formula; symmetry; system; method; WF [eV]; lab value
LiLaBi₂(112) surface; P4/nmm; -; r²SCAN+rVV10; 4.10; -
YNiAl2; Cmcm; (010) surface, no spin; PBEsol; 2.82; -
Ti3TaN2; Cmcm; (011) surface; r2SCAN; 4.26; -
Y₄MgPd(110) surface; F-43m; -; r2SCAN; 3.28; -
Y₃Se₂(100) surface; Pnma; -; r2SCAN; 3.21; -
Mg6Pt; Cmcm; (221) surface; r2SCAN; 3.67; -
LuNiGa₂(021) surface; Cmcm; no spin; r2SCAN; 3.76; -
Li3AgZn; P21/m; (301) surface; r2SCAN; 3.19; -
SrGaN(110) surface; P4/nmm; -; r2SCAN; 2.90; -
D019 Ti3Ga; P63/mmc; (30-31) surface; r2SCAN; 4.09; -
CeRh₂As₂(110) surface; P4/nmm; -; r2SCAN; 3.66; -
TiPtAl(0001) surface; P6₃/mmc; -; r2SCAN; 3.63; -
Sc6GaTe3S2; C2/m; (131) surface; r²SCAN+rVV10; 3.51; -
1T-NiTe₂(0001) surface; P-3m1; no spin; r²SCAN+rVV10; 4.72; work function 4.5 eV (single crystal, (0001) face, 300 K, low-energy cutoff in two-photon photoemission)
ZrP₂(210) surface; Pnma; -; r²SCAN+rVV10; 4.17; -
hcp Hf(10-10) surface; -; -; r²SCAN+rVV10; 3.97; Hf (P63/mmc): work function 3.53 eV (thermionic)